Simulation summary

According to DFT (PBE), tetragonal IrLaSi₃(100) (I4mm) (4.3-Å-thick slab) has a density of states within about 0.2 eV of the Fermi energy of 0.635 states/eV per atom.
At the DFT (PBEsol) level, orthorhombic NNaO₂(100) (Imm2) (5.3-Å-thick slab) shows an ionization potential (IP) of 5.26 eV.
At the r2SCAN meta-GGA level, hexagonal N₃NbTa₂(101̄0) (P6̄2c) (4.5-Å-thick slab) shows a density of states within about 0.2 eV of the Fermi energy of 0.779 states/eV per atom.
According to DFT-LDA, orthorhombic ordered Mg₀.₅Zn₀.₅S₀.₇₅Te₀.₂₅ (Amm2) has an atomic volume of 22.7 Å3/atom.
At the DFT (PBEsol) level, Ba on a lattice site in bcc Rb (1/32 substitution) shows a density of states within about 0.4 eV of the Fermi energy of 0.956 states/eV per atom.
At the PET-OMat-S+D3(BJ) (machine-learned potential) level, orthorhombic Sb₂Te₃ (Pnma) shows a G_H of 10.00 GPa, a Young's modulus E in the Hill approximation of 26.81 GPa and an isotropic Poisson ratio (VRH) of 0.341. Measurements on Sb2Te3 (R-3m) find a shear modulus of 18 GPa (polycrystal, 300 K, resonant ultrasound) and a Young's modulus of 45 GPa (polycrystal, 300 K, resonant ultrasound).
According to MACE-MPA-0 (machine-learned potential), tetragonal AgIn₂KSe₄ (I4̄) has an atomic volume of 32.0 Å3/atom.
According to DFT (PBE), FeAlF5 (Immm) has an atomic volume of 12.3 Å3/atom. Experiment gives it a volume of 11.71 Å³/atom (diffraction).